DFT results

compound  symmetry  system  theory  remark  result  experiment
BaCeO₃  Pnma  -  DD-PBE0 on r2SCAN+rVV10 geometries  -  calculated energy gap 4.18 eV  optical gap = 4.1 eV (at an unstated temperature, by optical absorption spectroscopy)
Y-substituted wurtzite AlN (16.7% cation-site substitution)  -  stress-free, Al₄₀Y₈N₄₈ SQS supercell, one configuration  HSE06 on r2SCAN+rVV10 geometries  this method missed its lab check  calculated energy gap (counting any defect levels) 4.65 eV  -
layered hexagonal (held flat) AlN with Mg on 16.7% of the cation sites and Ta on 8.33% of the cation sites  -  stress-free, one quasi-random Al36Mg8Ta4N48 cell  DFT-PBEsol  the same calculation in HSE06 missed its lab check  calculated energy gap (counting any defect levels) 0.97 eV  -
non-polar orthorhombic (Pbcn) HfO2 with Zr on 25% of the cation sites, with the dopants filling adjacent cation planes in turn, normal to the polar phase's c axis  -  Hf₂₄Zr₈O₆₄ supercell, zero stress  r2SCAN+rVV10  -  calculated energy gap (counting any defect levels) 5.26 eV  -